Computed values

Compound & Symmetry & Theory & Result & experiment \\
\hline
ZrReS2Te2 & P3m1 & r2SCAN+rVV10 & mass density 6.903 g/cm³; mean NN distance 2.588 Å; cell parameter a 3.583 Å; lattice parameter c 12.91 Å; average distance from the Re site to its 6 nearest neighbors 2.572 Å & - \\
tin (Sn) & Fmmm & r2SCAN & mass density 7.229 g/cm³; mean NN distance 3.277 Å; cell parameter a 3.332 Å; b-axis lattice constant 5.643 Å; lattice parameter c 5.801 Å; average distance from the Sn site to its 12 nearest neighbors 3.437 Å & Sn (white tin, I41/amd): density = 7.29 g/cm³ (288 K) \\
monoclinic aluminum niobate & - & r2SCAN & mass density 4.329 g/cm³; mean NN distance 1.859 Å; cell parameter a 12.14 Å; b-axis lattice constant 3.767 Å; lattice parameter c 6.482 Å; angle between the a and c axes of the conventional cell 107.8 ° & a = 12.156, b = 3.735, c = 6.489 Å (X-ray powder diffraction, on the paper's own axes) \\
chalcopyrite AgTlSe2 & I-42d & r2SCAN & mass density 6.671 g/cm³; mean NN distance 2.655 Å; cell parameter a 6.178 Å; lattice parameter c 12.27 Å; average distance from the Tl site to its 4 nearest neighbors 2.697 Å & - \\
Ti2RuAgAl2 & P-6m2 & PBEsol & mass density 6.543 g/cm³; mean NN distance 2.518 Å; cell parameter a 4.435 Å; lattice parameter c 5.343 Å; average distance from the Ru site to its 11 nearest neighbors 2.730 Å & - \\
NiAuSn & I4/mmm & r2SCAN & mass density 12.00 g/cm³; mean NN distance 2.678 Å; cell parameter a 4.062 Å; lattice parameter c 12.55 Å; average distance from the Ni site to its 12 nearest neighbors 2.749 Å & - \\
NiZn2Si & I4/mmm & r2SCAN & mass density 7.199 g/cm³; mean NN distance 2.553 Å; cell parameter a 3.611 Å; lattice parameter c 7.699 Å; average distance from the Zn site to its 12 nearest neighbors 2.610 Å & - \\
WAlO4 & Cmmm & r2SCAN & mass density 7.653 g/cm³; mean NN distance 1.896 Å; cell parameter a 6.340 Å; b-axis lattice constant 6.641 Å; lattice parameter c 2.833 Å; minimum W–neighbor distance d_min 1.911 Å & WAlO4 (C2/m): density = 7.69 g/cm³ (single crystal) \\
TiCo3Ga4 & P4/mmm & r2SCAN & mass density 8.372 g/cm³; mean NN distance 2.500 Å; cell parameter a 2.816 Å; lattice parameter c 12.59 Å; average distance from the Ti site to its 14 nearest neighbors 2.878 Å & - \\
Hf3Au6Zn2Ga & Immm & r2SCAN & mass density 15.10 g/cm³; mean NN distance 2.819 Å; cell parameter a 4.589 Å; b-axis lattice constant 6.675 Å; lattice parameter c 13.78 Å; average distance from the Au site to its 8 nearest neighbors 2.838 Å & - \\
NbPt2 & I4/mmm & r2SCAN & mass density 16.46 g/cm³; mean NN distance 2.750 Å; cell parameter a 3.399 Å; lattice parameter c 8.438 Å; average distance from the Nb site to its 10 nearest neighbors 2.783 Å & - \\
K3BO3 & P6_3/m & r2SCAN & mass density 1.781 g/cm³; mean NN distance 1.910 Å; cell parameter a 9.800 Å; lattice parameter c 3.948 Å; average distance from the K site to its 3 nearest neighbors 2.694 Å & - \\